{"compound": "CdZnSe2", "space_group": "P3m1", "system": "neutral Se vacancy (next to 4 Cd), 32-atom cell, from the pure elements", "method": "DFT-PBEsol", "ΔE_f [eV]": 2.4}
{"compound": "SSe5Sn2Zr", "system": "two-dimensional (2D) nanosheet", "method": "HSE03", "calculated E_gap [eV]": 0.9}
{"compound": "face-centered cubic rhodium(0 0 1) surface", "system": "11.5 Å film", "method": "DFT (LDA)", "remark": "doubtful: it includes the strain energy of another functional's geometry", "surface energy per unit area [J/m²]": 3.0}
{"compound": "trigonal In2STe", "space_group": "P3m1", "method": "PBE+D3(BJ)", "formation energy [eV atom⁻¹]": -0.4}
{"compound": "orthorhombic C3Si2Sn", "space_group": "Imm2", "method": "DFT (LDA)", "V/N [Å³/atom]": 14}
{"compound": "rhombohedral boron nitride", "system": "point defect V_N×, 32-atom cell", "method": "DFT-HSE06", "calculated widest DOS gap near the Fermi level E_F [eV]": 2.844, "calculated energy separation between the highest filled and lowest empty states [eV]": 0.406, "maximum site-projected spin moment [Bohr magnetons]": 0.096, "measured": "undoped BN (3-layer polytype, R3m): optical gap 5.95 eV (8 K, micro-photoluminescence)"}
{"compound": "wolframite-type scandium tantalate(0 0 1) surface", "system": "10.3 Å film", "method": "DFT-PBE", "IP [eV]": 6.7}
{"compound": "orthorhombic CN2NbTa2", "space_group": "Amm2", "method": "PW91", "calculated E_gap [eV]": 0.0}
{"compound": "ZrTa2Nb3N6", "space_group": "Amm2", "method": "DFT-PBEsol", "electronic DOS in a window of about ±0.4 eV centered on the Fermi energy [states/eV per atom]": 0.276}
{"compound": "tetragonal AsInNi6", "space_group": "P4/mmm", "system": "point defect Al_In, 1 in 4", "method": "PET-OMat-S (machine-learned potential)", "ΔE_sub [eV]": -1.4}
{"compound": "monoclinic MoReS4", "space_group": "Pm", "system": "two-dimensional (2D) nanosheet, 1 layer", "method": "r2SCAN+D3(BJ)", "energy of cleavage [J/m²]": 0.5}
{"compound": "W2AlSi3", "space_group": "P4mm", "system": "(110) surface, 6.9 Å film", "method": "PET-OMAD-S (machine-learned potential)", "surface energy per unit area [J/m²]": 2.4}
{"compound": "CaPd2Ge2", "space_group": "I4/mmm", "method": "DFT-PBEsol", "electronic DOS in a window of about ±0.4 eV centered on the Fermi energy [states/eV per atom]": 0.530}
{"compound": "ClGaTe", "system": "point defect Si_Ga in a sheet, 1 in 12", "method": "DFT-r2SCAN", "remark": "doubtful", "IP [eV]": 5.4}
{"compound": "FeSi-type ruthenium monosilicide", "space_group": "P2_13", "method": "AM05", "remark": "doubtful: it includes the strain energy of another functional's geometry", "formation energy [eV atom⁻¹]": -0.7, "measured": "RuSi (phase not stated): formation enthalpy -67 kJ/mol (298 K)"}
{"compound": "orthorhombic As3B2Ga(1 0 0) surface", "space_group": "Imm2", "system": "5.4 Å film", "method": "PBE0@PBE", "IP [eV]": 6.0}
{"compound": "monoclinic GaAlO3", "space_group": "C2/m", "method": "DFT (LDA)", "calculated E_gap [eV]": 3.2, "measured": "GaAlO3 (alloy, R-3c): band gap 6.45 eV (film, XPS energy-loss onset)"}
{"compound": "scheelite-type hafnium silicate(0 0 1) surface", "system": "10.5 Å film", "method": "RPBE", "calculated E_gap [eV]": 4.5, "measured": "bulk HfSiO4 (amorphous): band gap 6.0 eV"}
{"compound": "trigonal AsGaIn2Sb2", "space_group": "P3m1", "system": "point defect Sn_Sb (next to 1 Ga and 3 In), 1 in 8", "method": "DFT-r2SCAN", "ΔE_sub [eV]": 0.8}
{"compound": "orthorhombic Fe3Ni2", "space_group": "Fmmm", "method": "DFT-PBE", "remark": "without LO-TO splitting", "maximum zone-center phonon frequency (no LO-TO splitting) [cm-1]": 299}
{"compound": "orthorhombic sodium hydroxide (NaOH)", "space_group": "Pbcm", "system": "point defect V_O×, 24-atom cell", "method": "PBE0@PBE", "calculated widest DOS gap near the Fermi level E_F [eV]": 6.070, "calculated energy separation between the highest filled and lowest empty states [eV]": 6.070}
{"compound": "orthorhombic calcium magnesium silicide (CaMgSi)", "space_group": "Pnma", "system": "point defect Y_Ca, 1 in 8", "method": "DFT-PBEsol", "remark": "doubtful", "ΔE_sub [eV]": -0.2}
{"compound": "monoclinic magnesium metasilicate (MgSiO3)", "space_group": "C2/m", "system": "(1 0 0)-oriented surface, 20.7 Å film", "method": "r2SCAN+D3(BJ)", "calculated direct band gap [eV]": 4.024, "measured": "bulk MgSiO3 (enstatite, Pbca): band gap 8.8 eV (300 K, normal-incidence specular reflectance)"}
{"compound": "rutile-type magnesium fluoride", "system": "point defect H_i×, 24-atom cell, F-rich", "method": "DFT-PBE", "ΔE_f [eV]": 3.1}
{"compound": "Hf2Si2PI", "space_group": "P4mm", "system": "neutral Hf vacancy (next to 4 I and 4 Si), 24-atom cell", "method": "DFT (LDA)", "electronic DOS in a window of about ±0.4 eV centered on the Fermi energy [states/eV per atom]": 0.326}
{"compound": "D019 Ni3Sn(0001) surface", "system": "8.4 Å film", "method": "DFT-PBEsol", "mean nearest-neighbour distance [Å]": 2.512, "film thickness measured between the outermost atomic centers [Å]": 6.629, "shortest interatomic distance d_min [Å]": 2.482}
{"compound": "monoclinic Hf2O8TiZr", "space_group": "Pm", "system": "point defect Li_i×, 24-atom cell, from the pure elements", "method": "DFT-PBE", "remark": "doubtful", "ΔE_f [eV]": -0.7}
{"compound": "orthorhombic AlInN5Sc3(0 1 0) surface", "space_group": "Imm2", "system": "9.0 Å film", "method": "DFT-r2SCAN", "conduction band minimum below the vacuum level [eV]": 2.7}
{"compound": "orthorhombic PdPtSi2(0 1 0) surface", "space_group": "Pmc2_1", "system": "6.1 Å film", "method": "DFT-PBE", "workfunction [eV]": 4.9}
{"compound": "trigonal Al2Si2Sr", "space_group": "P-3m1", "method": "DFT-PBEsol", "unit-cell edge length a [Å]": 4.179, "unit-cell parameter c [Å]": 7.341, "crystal density [g/cm3]": 2.957, "mean nearest-neighbour distance [Å]": 2.646, "shortest interatomic distance d_min [Å]": 2.522, "measured": "a = 4.183, c = 7.41 Å (single crystal, 90 K, single-crystal diffraction)"}
{"compound": "TiSi5C6", "space_group": "P3m1", "system": "B substituting for C (site 1 of 6), 16.7% B", "method": "DFT-PBE", "unit-cell edge length a [Å]": 3.128, "unit-cell parameter c [Å]": 15.99, "mean dopant-site bond length (CN = 4) [Å]": 2.110, "relative change in mean atomic volume [%]": 2.578}
{"compound": "HfO2", "system": "(001) film, about 10 Å thick, with S for the outermost O", "method": "DFT-r2SCAN", "IP [eV]": 7.3}